With GGA-PBEsol, we obtain for Ruddlesden–Popper Sr3Ti2O7 in I4/mmm a bulk modulus of 152 GPa.
Calculations on BiSb3STe5 in Pm with HSE06+D3(BJ) yield a volume of 30 Å³ per atom.
With r2SCAN+rVV10, we obtain for Sn3Se4Te2 in P-3m1 a lattice constant a of 3.918 Å, a lattice constant c of 19.16 Å, a density of 6.044 g/cm³ and a mean distance to the nearest neighbour of 2.779 Å.
With HSE12s, we obtain for InGa5BP7 in R3m (fixed InGa5BAs7 cell) a calculated band gap of 0.6 eV.
With DD-RSH-CAM, we obtain for Tl2PbCl4 in C2/m a calculated band gap of 4.6 eV.
With HSE06 hybrid DFT, we obtain for IrNi5 in Cmmm (remark: doubtful: the cell isn't fully relaxed) a density of states within about 0.2 eV of the Fermi level of 0.240 states/eV per atom, a spin polarisation near the Fermi level of -1.78 % and a largest spin moment on one atom of 1.056 μB.
With HSEsol, we obtain for delafossite AgInO2 (-2.4% axial strain in the [1-100] direction) a calculated band gap of 1.6 eV. When unstrained AgInO2 (α, delafossite, R-3m) is measured, the band gap is 1.9 eV.
With r2SCAN meta-GGA, we obtain for Ga2Sc3N5 in R3m a lowest optical phonon at the zone centre (negative if imaginary) of 57.68 cm⁻¹, a mean electronic relative permittivity of 6.152, a long-wavelength refractive index (mean over directions) of 2.480 and a birefringence (extraordinary less ordinary index) of -0.066.
Calculations on monoclinic HfO2 in P2_1/c with r2SCAN meta-GGA yield a lattice constant a of 5.114 Å, a lattice constant b of 5.182 Å, a lattice constant c of 5.295 Å, a density of 10.10 g/cm³, a mean distance to the nearest neighbour of 2.074 Å and a β of the conventional cell of 99.47 °. When it is measured, a = 5.117, b = 5.175, c = 5.291 Å (on the paper's own axes) and the density is 10.108 g/cm³ (monoclinic, baddeleyite type, 298 K, X-ray density).
With GGA-PBEsol, we obtain for BaNbAuAs2 in I-4m2 a formation energy of -0.6 eV per atom.
Calculations on TaW2 in Cmcm (fixed TaNb2 cell) with r2SCAN meta-GGA yield a mean distance to the nearest neighbour of 2.801 Å and a mean distance from the W site to its 8 nearest neighbours of 2.851 Å.
With GGA-PBEsol, we obtain for PrIrPt in Imma a lattice constant a of 5.319 Å, a lattice constant b of 5.384 Å, a lattice constant c of 7.595 Å, a density of 16.13 g/cm³, a mean distance to the nearest neighbour of 2.824 Å and a shortest distance from Ir to its first shell of neighbours of 2.680 Å.
Calculations on rock-salt LaO in Fm-3m (+3% (001) biaxial strain, out-of-plane dimension fixed) with r2SCAN meta-GGA yield a mean distance to the nearest neighbour of 2.574 Å, a shortest distance from O to its first shell of neighbours of 2.574 Å and a longest distance from O to its first shell of neighbours of 2.652 Å.
Calculations on Sr3Cu2O5 in Immm with vdW-DF2 yield a formation energy of -2.4 eV per atom.
With DFT-LDA, we obtain for B4PAsSb2 in I-42m (under biaxial strain of +1.5% in the (001) plane) an energy relative to the unstrained cell of 5.433 meV/atom and a mean in-plane stress, positive in tension of 3.872 GPa.
Calculations on Cu3SnTe4 in I-42m with r2SCAN+SOC yield a density of states within about 0.2 eV of the Fermi level of 0.422 states/eV per atom.
With LAK, we obtain for ZnSiSb2 in I-42d (remark: doubtful: it includes the strain energy of another functional's geometry) a formation energy of 0.0 eV per atom.
With GW (G0W0@PBE), we obtain for Ba2TlIO6 in R-3 a calculated smallest direct gap of 4.143 eV.
With GGA-PBEsol, we obtain for BiCuSeO in P4/nmm a lattice constant a of 3.898 Å, a lattice constant c of 8.894 Å, a density of 9.030 g/cm³, a mean distance to the nearest neighbour of 2.404 Å, a shortest distance from Se to its first shell of neighbours of 2.485 Å and a longest distance from Se to its first shell of neighbours of 2.485 Å. Experiment gives it a = 3.929, c = 8.929 Å (powder XRD) and a density of 8.9 g/cm³ (298 K, theoretical density from unit cell).
Calculations on BeCdHgSe3 in P3m1 (fixed BeCdHgS3 cell) with HSE03 yield a calculated band gap of 1.3 eV.
Calculations on GeSi3 in P2/m with Tersoff (force field) (remark: without LO-TO splitting) yield a highest zone-center phonon of 529 cm⁻¹. Measurements on Si0.75Ge0.25 (diamond-type random alloy, Fd-3m) find a highest zone-centre phonon of 502 cm⁻¹ (film, 300 K, Raman scattering).
With vdW-DF2, we obtain for Sr2CoIrIn4 in Amm2 (remark: doubtful: it relaxed to a cell whose proportions differ from the given one's by over 8%) a calculated band gap of 0.0 eV.
With PET-MAD-S 1.6 (machine-learned potential), we obtain for K3TaS4 in P-43m a volume of 58 Å³ per atom. In experiments on K3TaS4 (Pnma), the volume is 29.71 Å³/atom (293 K, diffraction).
Calculations on LaZn2Ga3 in P6/mmm with HSE06 hybrid DFT yield a density of states within about 0.2 eV of the Fermi level of 0.334 states/eV per atom.
With SevenNet-0+D3(BJ) (machine-learned potential), we obtain for Cu2ScInW4O16 in C2 a shear modulus (Hill average) of 39.16 GPa, a Young's modulus (Hill average) of 106.5 GPa, a highest zone-centre vibration of the computed cell of 801.7 cm⁻¹, an energy of mixing from CuInW2O8 and CuScW2O8 in the C2/c structure of 0.697 meV/atom, a Poisson's ratio (Hill average) of 0.359 and a longitudinal speed of sound in a polycrystal of 4.879 km/s.
With HSE06 hybrid DFT, we obtain for NaCuSe in Cmcm (at 6 gigapascals) a calculated band gap of 2.3 eV.
With HSE06 hybrid DFT, we obtain for B-V2O5 in C2/c (+1.5% biaxial strain in the (010) plane) a calculated band gap of 2.6 eV. When unstrained V2O5 (layered bulk V2O5, Pmmn) is measured, the optical gap is 2.35 eV (optical measurement from earlier literature).
Calculations on ZrPt2S2Se4 in C2/m with r2SCAN+SOC (remark: doubtful) yield an electron effective mass of 0.79 electron masses.
Calculations on Ba2SrPbTe2S2 in P2/m with GGA-PBEsol (remark: doubtful: the cell and its end members may not have kept one structure) yield an energy of mixing from Ba2SrPbTe4 and Ba2SrPbS4 in the P2/m structure of 77.20 meV/atom.
Calculations on TaGe2 in Fddd with r2SCAN meta-GGA yield a lattice constant a of 4.968 Å, a lattice constant b of 8.812 Å, a lattice constant c of 8.874 Å, a density of 11.15 g/cm³, a mean distance to the nearest neighbour of 2.612 Å and a shortest distance from Ge to its first shell of neighbours of 2.585 Å. When TaGe2 (CrSi2 type, P6222) is measured, the density is 11.28 g/cm³ (pycnometric).
Calculations on NiGaO3 in P6_3/mmc with HSEsol yield a volume of 10 Å³ per atom.
Calculations on RhTeS2 in C2/m with GGA-PBEsol (remark: without LO-TO splitting) yield a highest zone-center phonon of 361 cm⁻¹.